First-principles data

SrPbHfTiO6 (I-4), -1% biaxial strain in the (100) plane by PBEsol → volume per atom 12.6 A^3/atom
NbTaK2O6 (P4/mmm) by r²SCAN → volume per atom 12.8 A^3/atom
cubic thorium oxide by PET-MAD-S 1.6+D3(BJ) (machine-learned potential) → volume per atom 14.5 A^3/atom [expt.: volume 14.57 Å³/atom (diffraction)]
Zn2STe (R3m) by MACE-MPA-0 (machine-learned potential) → volume per atom 24.7 A^3/atom
ZrAl4C4 (P-3m1) by MACE-MPA-0 (machine-learned potential) → volume per atom 12.0 A^3/atom
α-Si3N4 (P31c), -0.75% biaxial strain in the (0001) plane by PBEsol → volume per atom 10.4 A^3/atom [expt.: unstrained Si3N4 (P31c): volume 10.49 Å³/atom (diffraction)]
SnZrPb2O6 (Pmm2), +0.5% biaxial strain in the (001) plane by PBE → volume per atom 14.6 A^3/atom
InYSc8N10 (P-1) by PBE → volume per atom 12.0 A^3/atom
Ti2SeS (Imm2), +0.75% biaxial strain in the (100) plane by GFN1-xTB (tight binding) → volume per atom 16.9 A^3/atom
alumotantite (aluminum orthotantalate), +1% biaxial strain in the (010) plane by PET-MAD-S 1.6 (machine-learned potential) → volume per atom 10.1 A^3/atom [expt.: unstrained AlTaO4 (Pbcn): volume 10.06 Å³/atom (diffraction)]
R8 germanium (R-3), +2% biaxial strain in the (0001) plane by Tersoff (force field) → volume per atom 22.2 A^3/atom [expt.: unstrained Ge (Fd-3m): volume 22.64 Å³/atom (298 K, diffraction)]
GaLi2 (Cmcm), +1.5% biaxial strain in the (010) plane by PBEsol → volume per atom 15.6 A^3/atom [expt.: unstrained GaLi2 (Cmcm): volume 15.83 Å³/atom (diffraction)]
Pd3P2S8 (palladium thiophosphate) (P-3m1), -0.5% biaxial strain in the (0001) plane by PET-OMat-S+D3(BJ) (machine-learned potential) → volume per atom 21.5 A^3/atom [expt.: unstrained Pd3P2S8 (P-3m1): volume 22.54 Å³/atom (diffraction)]
Ni6MoTa (P-6m2), at 2.5 GPa by PET-OMat-S (machine-learned potential) → volume per atom 11.9 A^3/atom
TiIr3O8 (C2/m), at 10 GPa by PBEsol+U → volume per atom 10.3 A^3/atom
AuCoFeCu (Pmm2), -1.6% biaxial strain in the (001) plane by PBE → volume per atom 13.4 A^3/atom
WZrSi (P-62m) by MACE-MPA-0 (machine-learned potential) → volume per atom 16.7 A^3/atom
Mg6S2Se3Te (P3m1) by PET-MAD-S 1.6 (machine-learned potential) → volume per atom 26.2 A^3/atom
YGe2TaO6 (P4/mmm) by PBEsol → volume per atom 13.9 A^3/atom
MoVGe4 (P21/m), -3% uniaxial strain along [100] by PBEsol → volume per atom 15.0 A^3/atom
IrMo2 (Fm-3m) by MACE-MPA-0 (machine-learned potential) → volume per atom 17.9 A^3/atom
CdHf3O4H6 (Fm-3m), at 12 GPa by PBEsol → volume per atom 9.1 A^3/atom
NbO2 (Fm-3m), at 6 GPa by r²SCAN → volume per atom 10.0 A^3/atom [expt.: NbO2 (I41/a) at ambient pressure: volume 11.72 Å³/atom (diffraction)]
Al3SbAs2 (P3m1), -4.5% biaxial strain in the (0001) plane by PBEsol+D3 → volume per atom 23.0 A^3/atom